Calculated properties

When tetragonal Bi3S3O2 (#139) (at 1 GPa) is calculated with r2SCAN+D3(BJ), the theoretical band-gap energy is 0.47 eV.

We ran hybrid DFT (HSE06) on triclinic MgCdHg4S2Se4 (#1) and found that its theoretical band-gap energy is 0.84 eV.

We ran DFT-PBEsol on trigonal TiAg4Cu5 (#156) and found that its theoretical band-gap energy is 0.00 eV.

When tetragonal Cd3PbS3Se (#123) (with the lattice vectors of Cd3HgS3Se) is calculated with DFT (r2SCAN), the theoretical band-gap energy is 0.00 eV.

We ran DFT-PBEsol on tetragonal Cu4InSn2Sb (#139) and found that its theoretical band-gap energy is 0.00 eV.

We ran r2SCAN+D3(BJ) on Ga3AlPAs3 (P3m1) (+2% biaxial strain in the (10-10) plane, other dimensions held) and found that its theoretical band-gap energy is 1.11 eV.

We ran DFT-PBEsol on CdZnO2 (I41/amd) (at 10 GPa) and found that its theoretical band-gap energy is 0.00 eV.

When cubic FeSi (#221) (ε_[001] = -1.5%, uniaxial) is calculated with hybrid DFT (HSE06), the theoretical band-gap energy is 0.00 eV. As measured, unstrained FeSi (P213) has a band gap of 0.04 eV (approximate value, correlation-induced gap).

When cubic MgRuIrSn (#216) is calculated with optB86b-vdW+SOC, the theoretical band-gap energy is 0.00 eV.

We ran hybrid DFT (HSE06) on FeCo4Zn2Sn (P4/mmm) and found that its theoretical band-gap energy is 0.00 eV.

When L21 MnPd2In (+2% isotropic strain within the (001) plane) is calculated with DFT (r2SCAN), the theoretical band-gap energy is 0.00 eV.

We ran TM on orthorhombic Mo5Ni6Al (#71) and found that its theoretical band-gap energy is 0.00 eV.

We ran GW (G0W0 from HSE06) on ScGaCl6 (C2) and found that its theoretical band-gap energy is 6.51 eV.

We ran DFT (LDA) on triclinic C4H8N10O8 (#2) and found that its theoretical band-gap energy is 2.35 eV.

When tetragonal KAlSiO4 (#82) is calculated with r2SCAN0, the theoretical band-gap energy is 7.44 eV.

When tetragonal SrMg2Ir4Si4 (#121) (at 5 GPa) is calculated with hybrid DFT (HSE06), the theoretical band-gap energy is 0.00 eV.

We ran r2SCAN+rVV10 on C5FeO5 (C2/c) (at 4 GPa) and found that its theoretical band-gap energy is 3.67 eV.

We ran TPSSh on Rb2MgCdF6 (Fm-3m) and found that its theoretical band-gap energy is 6.49 eV.

When TiRu3 (Imm2) is calculated with TPSS, the theoretical band-gap energy is 0.00 eV.

We ran mTASK on orthorhombic LiMnO4 (#63) and found that its theoretical band-gap energy is 2.32 eV.

We ran rSCAN on tetragonal La2Pt4InSi3 (#115) and found that its theoretical band-gap energy is 0.00 eV.

When monoclinic Mg3CdZn2Se6 (#8) (with the lattice vectors of Mg3CdZn2S6) is calculated with r2SCAN+rVV10, the theoretical band-gap energy is 2.77 eV.

We ran DFT-PBEsol on hexagonal RbHfBr3 (#194) and found that its theoretical band-gap energy is 0.00 eV.

We ran DFT (r2SCAN) on tetragonal USn3 (#123) (+3% isotropic strain within the (110) plane) and found that its theoretical band-gap energy is 0.00 eV. Measurements on unstrained USn3 (Pm-3m) find a band gap of 0 eV (a metal, no gap).

We ran DFT (r2SCAN) on monoclinic Zr4Mo3 (#12) and found that its theoretical band-gap energy is 0.00 eV.

We ran DFT-PBEsol on Heusler YPd2Sb and found that its theoretical band-gap energy is 0.00 eV.

We ran optPBE-vdW on tetragonal ordered Sr2Zn0.5Cd0.5Si2OS6 (#81) (ε_[100] = +2%, uniaxial) and found that its theoretical band-gap energy is 3.14 eV.

When cubic Cs2LiNF6 (#225) (at 6 GPa) is calculated with DFT-PBEsol, the theoretical band-gap energy is 2.79 eV.

We ran WC on Co3CuInSn (P3m1) and found that its theoretical band-gap energy is 0.00 eV.

We ran DD-r2SCANH on monoclinic C4H4O2 (#4) (at 1 GPa) and found that its theoretical band-gap energy is 6.98 eV.

When V2NbCo3 (P4/mmm) is calculated with hybrid DFT (HSE06) (remark: doubtful: it relaxed to a cell whose proportions differ from the given one's by over 8%), the theoretical band-gap energy is 0.00 eV.

We ran vdW-DF3-opt2 on ZrS (P4/nmm) (-3% biaxial strain in the (110) plane) and found that its theoretical band-gap energy is 0.00 eV. Experiment gives unstrained ZrS (NaCl type, Fm-3m) a band gap of 0 eV (a metal, no gap).